Simulation summary

DFT-PBE predicts that tetragonal Ir3OsCe2Si4 (P-4m2, tetragonal) has a compression modulus of 162 GPa.
When CrH (P63/mmc) is measured, the bulk modulus is 248 GPa (298 K, DAC XRD compression). DFT-PBE gives hcp chromium(I) hydride a compression modulus of 249 GPa.
When Cu2ZnSnS4 (I-4) is measured, the bulk modulus is 74 GPa (ordered kesterite, 300 K, high-pressure powder XRD). DFT-r2SCAN predicts that tetragonal copper zinc tin sulfide (I-4, tetragonal) has a compression modulus of 77 GPa.
r2SCAN+rVV10 predicts that LiHo(CN2)2 (Pbcn) has a compression modulus of 53 GPa.
DFT-PBE predicts that orthorhombic Rh2Ti7B10 (Cmmm, orthorhombic) has a compression modulus of 233 GPa.
DFT-r2SCAN predicts that Cu2MgTiO4 (C2/c) has a compression modulus of 147 GPa.
DFT-r2SCAN predicts that KSnI3 (Pnma) has a compression modulus of 15 GPa.
DFT-PBE predicts that orthorhombic Sn2Mg (Immm, orthorhombic) has a compression modulus of 45 GPa.
DFT-r2SCAN predicts that monoclinic Pt2LuGd2 (C2/m, monoclinic) has a compression modulus of 71 GPa.
DFT-PBE gives trigonal BeBON (P3m1, trigonal) a compression modulus of 280 GPa.
DFT-r2SCAN predicts that tetragonal OsU2C2 (I4/mmm, tetragonal) has a compression modulus of 193 GPa.
DFT-PBE predicts that Ti3Co7B2 (R-3m) has a compression modulus of 218 GPa.
r2SCAN+U predicts that BeTi2O3 (Amm2) (no spin) has a compression modulus of 207 GPa.
DFT-r2SCAN gives rhombohedral ZnLi3Ge (R3m, rhombohedral) a compression modulus of 44 GPa.
r2SCAN+rVV10 predicts that orthorhombic Pt3Rb2S4 (Fmmm, orthorhombic) has a compression modulus of 33 GPa.
r2SCAN+rVV10 predicts that rhombohedral Mg2GeO6Te (R-3, rhombohedral) has a compression modulus of 62 GPa.
DFT-r2SCAN gives hexagonal AuYbGe (P63/mmc, hexagonal) a compression modulus of 74 GPa.
DFT-r2SCAN gives orthorhombic Tl2RhNa (Cmcm, orthorhombic) a compression modulus of 47 GPa.
r2SCAN+rVV10 gives NaTl2VO4 (P21/m) a compression modulus of 37 GPa.
DFT-r2SCAN gives rhombohedral HfUGd2N4 (R3m, rhombohedral) a compression modulus of 192 GPa.
DFT-r2SCAN gives ScWB4 (P6/mmm) a compression modulus of 263 GPa.
r2SCAN+rVV10 gives tetragonal caesium niobate (P4mm, tetragonal) a compression modulus of 74 GPa.
In the lab, VN (B1, Fm-3m) shows a bulk modulus of 268 GPa (film on MgO substrate). DFT-PBE predicts that rock-salt vanadium mononitride has a compression modulus of 317 GPa.
DFT-r2SCAN gives tetragonal Zn2BaSb2 (I4/mmm, tetragonal) a compression modulus of 43 GPa.